Computed values

Task: estimate the DFT (PBE) result for hexagonal CrNbS<sub>4</sub> (No. 187) (-2.4% isotropic strain within the (0001) plane) (remark: doubtful).
Answer: density of states N(E) averaged over approximately E<sub>F</sub> ± 0.2 eV 0.424 states/eV per atom

Q: What does GFN1-xTB (tight binding) give for trigonal MoSi<sub>4</sub>C<sub>5</sub> (No. 156) (+2.4% uniaxial strain parallel to [11-20])?
A: The density of states N(E) averaged over approximately E<sub>F</sub> ± 0.2 eV is 0.300 states/eV per atom, the strain energy is 5.588 meV/atom and the uniaxial stress (+ tensile, − compressive) is 6.497 GPa.

Q: What does rVV10 give for tetragonal YPbPS (No. 123) (-1.2% isotropic strain within the (001) plane) (remark: doubtful)?
A: The density of states N(E) averaged over approximately E<sub>F</sub> ± 0.2 eV is 0.048 states/eV per atom.

Q: What does DFT (PBE) give for palladium (6 GPa)?
A: The density of states N(E) averaged over approximately E<sub>F</sub> ± 0.2 eV is 2.178 states/eV per atom and the mean Fermi velocity ⟨v<sub>F</sub>⟩ is 2.922 10⁵ m/s.

Q: What does revPBE give for Zr4Al2CN (P-3m1)?
A: The density of states N(E) averaged over approximately E<sub>F</sub> ± 0.2 eV is 0.364 states/eV per atom.

Q: What does revTPSS give for tetragonal TaNb<sub>2</sub>B<sub>2</sub> (No. 127)?
A: The density of states N(E) averaged over approximately E<sub>F</sub> ± 0.2 eV is 0.270 states/eV per atom.

Task: estimate the DFT (PBE) result for B2 nickel monoaluminide (+1.6% isotropic strain within the (110) plane).
Answer: density of states N(E) averaged over approximately E<sub>F</sub> ± 0.2 eV 0.422 states/eV per atom, mean Fermi velocity ⟨v<sub>F</sub>⟩ 7.213 10⁵ m/s, strain energy 5.749 meV/atom and direction-averaged in-plane stress σ<sub>ip</sub> (positive for tension) 4.577 GPa

Q: What does rev-vdW-DF2 give for trigonal PbSi<sub>2</sub>C<sub>2</sub>Sn (No. 156) (constrained to the GeSi<sub>2</sub>C<sub>2</sub>Sn lattice)?
A: The density of states N(E) averaged over approximately E<sub>F</sub> ± 0.2 eV is 0.256 states/eV per atom.

Q: What does DFT (PBE) give for Ba-122 (Ba122) ((110)-plane biaxial strain: -2.25%, cell clamped out of plane) (remark: doubtful)?
A: The density of states N(E) averaged over approximately E<sub>F</sub> ± 0.2 eV is 0.630 states/eV per atom, the strain energy is 12.71 meV/atom and the direction-averaged in-plane stress σ<sub>ip</sub> (positive for tension) is -4.650 GPa.

Q: What does DFT (PBEsol) give for Sn2GePb (Pmm2)?
A: The density of states N(E) averaged over approximately E<sub>F</sub> ± 0.2 eV is 0.148 states/eV per atom.

Task: estimate the r2SCAN meta-GGA result for orthorhombic ZrMnSi<sub>2</sub> (No. 31).
Answer: density of states N(E) averaged over approximately E<sub>F</sub> ± 0.2 eV 0.556 states/eV per atom, spin polarisation in the vicinity of the Fermi level -36.81 % and maximum site-projected spin moment 2.546 Bohr magnetons

Q: What does DFT-LDA give for hexagonal germanium (No. 194)?
A: The density of states N(E) averaged over approximately E<sub>F</sub> ± 0.2 eV is 0.442 states/eV per atom.

Task: estimate the PBE+D3 result for rhombohedral Li<sub>3</sub>Al<sub>2</sub> (No. 166).
Answer: density of states N(E) averaged over approximately E<sub>F</sub> ± 0.2 eV 0.195 states/eV per atom

Task: estimate the rev-vdW-DF2 result for rhombohedral GeSi<sub>3</sub>C<sub>3</sub>Sn (No. 160).
Answer: density of states N(E) averaged over approximately E<sub>F</sub> ± 0.2 eV 0.240 states/eV per atom

Task: estimate the WC result for tetragonal Fe<sub>5</sub>Pt<sub>2</sub>Ni<sub>3</sub> (No. 123) (-0.5% isotropic strain within the (001) plane).
Answer: density of states N(E) averaged over approximately E<sub>F</sub> ± 0.2 eV 0.696 states/eV per atom, spin polarisation in the vicinity of the Fermi level -42.98 % and maximum site-projected spin moment 2.710 Bohr magnetons

Task: estimate the DFT (PBEsol) result for NaBi2 (Fd-3m) (remark: doubtful).
Answer: density of states N(E) averaged over approximately E<sub>F</sub> ± 0.2 eV 0.386 states/eV per atom

Task: estimate the SCAN result for fcc tantalum.
Answer: density of states N(E) averaged over approximately E<sub>F</sub> ± 0.2 eV 1.125 states/eV per atom and mean Fermi velocity ⟨v<sub>F</sub>⟩ 6.048 10⁵ m/s

Task: estimate the DFT (PBEsol) result for hexagonal ordered TaAs<sub>0.5</sub>P<sub>0.5</sub> (No. 187) (+1% uniaxial strain parallel to [11-20]).
Answer: density of states N(E) averaged over approximately E<sub>F</sub> ± 0.2 eV 0.162 states/eV per atom, strain energy 1.071 meV/atom and uniaxial stress (+ tensile, − compressive) 2.085 GPa

Q: What does rSCAN give for tetragonal AgScV<sub>2</sub>O<sub>6</sub> (No. 123)?
A: The density of states N(E) averaged over approximately E<sub>F</sub> ± 0.2 eV is 0.306 states/eV per atom and the spin polarisation in the vicinity of the Fermi level is 95.81 %.

Task: estimate the LDA+SOC result for tetragonal tungsten disilicide (No. 139) (-1.2% uniaxial strain parallel to [110]).
Answer: density of states N(E) averaged over approximately E<sub>F</sub> ± 0.2 eV 0.091 states/eV per atom

Task: estimate the r2SCAN meta-GGA result for trigonal Pb<sub>5</sub>C<sub>3</sub>Ge<sub>2</sub> (No. 156).
Answer: density of states N(E) averaged over approximately E<sub>F</sub> ± 0.2 eV 0.259 states/eV per atom

Q: What does DFT (PBEsol) give for tetragonal RbAu<sub>3</sub>BrICl<sub>2</sub> (No. 123)?
A: The density of states N(E) averaged over approximately E<sub>F</sub> ± 0.2 eV is 0.255 states/eV per atom, the c<sub>11</sub> is 111.7 GPa, the c<sub>12</sub> is 45.25 GPa, the c<sub>13</sub> is 13.92 GPa, the c<sub>33</sub> is 20.57 GPa and the c<sub>44</sub> is 0.14 GPa.

Q: What does LDA+U give for T′-neodymium cuprate (No. 139) (remark: doubtful: the cells may be in different spin or electronic states, so their differences needn't come from the stated change)?
A: The density of states N(E) averaged over approximately E<sub>F</sub> ± 0.2 eV is 1.241 states/eV per atom, the spin polarisation in the vicinity of the Fermi level is 93.27 % and the maximum site-projected spin moment is 2.802 Bohr magnetons.
Measurements on Nd2CuO4 (I4/mmm) find an ordered moment of 1.3 μB (for Nd, 0.4 K, neutron diffraction).

Task: estimate the DFT (PBEsol) result for orthorhombic ordered Ta<sub>1.5</sub>Nb<sub>1.5</sub>Ga (No. 25).
Answer: density of states N(E) averaged over approximately E<sub>F</sub> ± 0.2 eV 1.392 states/eV per atom